Simulation summary

AlY3O6 (R3, rhombohedral) ((0001) biaxial strain, ε_∥ = +1.6%, ε_⊥ = 0) was studied in GGA-PBEsol, where its strain energy equals 8.066 meV atom⁻¹ and its average in-plane stress (σ_xx + σ_yy)/2 (tensile > 0) equals 6.613 GPa.
Within GGA-PBE, Cu4Br3Cl (Pm-3m, cubic) is found to have a crystallographic density D_x of 5.713 g/cm^3, a mean nearest-neighbour distance of 2.679 Å, an a of 5.358 Å and a mean distance between the copper site and the 6 closest atoms of 2.679 Å.
Within PBE+D3(BJ), Hf3S3Te2Se (P31m, trigonal) (+2% [11-20] uniaxial strain) is found to have a mean ε_trans of -0.350 %.
Al3Ni3NbTi (R3m, rhombohedral) was studied in GGA-PBEsol, where its crystallographic density D_x equals 6.135 g/cm^3, its mean nearest-neighbour distance equals 2.464 Å, its a equals 4.162 Å, its lattice parameter c equals 21.53 Å and its mean distance between the niobium site and the 14 closest atoms equals 2.800 Å.
Al2NP (P3m1, trigonal) (biaxial ε_∥ = -2%, (11-20) plane) was studied in PET-OMAD-S (machine-learned potential), where its mean atomic volume equals 15 Å^3/atom.
NbTiGe2Si2 (C2, monoclinic) (+0.75% shear, axes [100] and [010]) was studied in PET-OMAD-S (machine-learned potential), where its strain energy equals 0.234 meV atom⁻¹ and its shear component of the stress tensor equals 0.713 GPa.
In the lab, unstrained AgBr (phase not stated) shows a smallest direct gap of 4.44 eV (4.2 K, exciton peak plus binding energy, optical absorption). Within WC, rock-salt silver bromide ((111) biaxial strain, ε_∥ = +1%, ε_⊥ = 0) is found to have a theoretical lowest direct bandgap of 2.431 eV.
Within GGA-PBE, Cd2SSe (P-4m2) (-1% uniaxial strain along [100]) is found to have a mean atomic volume of 28 Å^3/atom.
Within Stillinger-Weber (force field), ZnHgSSe (Pmm2) (-1.5% biaxial strain in the (001) plane) is found to have a strain energy of 2.688 meV atom⁻¹ and an average in-plane stress (σ_xx + σ_yy)/2 (tensile > 0) of -1.199 GPa.
Within r²SCAN, ZnBe5Hg3Cd3S12 (P31m, trigonal) ((0001) biaxial strain, ε_∥ = -4.5%, ε_⊥ = 0) is found to have a hole conductivity effective mass (directional harmonic mean) of 0.473 m₀, a strain energy of 40.15 meV atom⁻¹ and an average in-plane stress (σ_xx + σ_yy)/2 (tensile > 0) of -7.597 GPa.
HfLi8O6 (R-3, rhombohedral) (P = 2.5 GPa) was studied in DFT-LDA, where its hole conductivity effective mass (directional harmonic mean) equals 1.270 m₀.
ScGaAl2N4 (Pm) (+3% biaxial strain in the (010) plane) was studied in GGA-PBEsol, where its electron effective mass m* equals 0.30 m₀.
In the lab, unstrained MnHg (Pm-3m) shows a volume of 18.38 Å³/atom (diffraction). B2 MnHg (-0.5% [001] uniaxial strain) was studied in PET-OMat-S (machine-learned potential), where its mean atomic volume equals 18 Å^3/atom.
SrBa2F6 (P-3m1) was studied in GGA-PBEsol, where its ΔE_f equals -3.9 eV atom⁻¹.
In the lab, unstrained OsP2 (Pnnm) shows a volume of 14.64 Å³/atom (diffraction). marcasite-type osmium diphosphide (-2% [100] uniaxial strain) was studied in GGA-PBEsol, where its mean atomic volume equals 14 Å^3/atom.
MgZnO2 (Cm) was studied in GGA-PBEsol, where its mean atomic volume equals 12 Å^3/atom.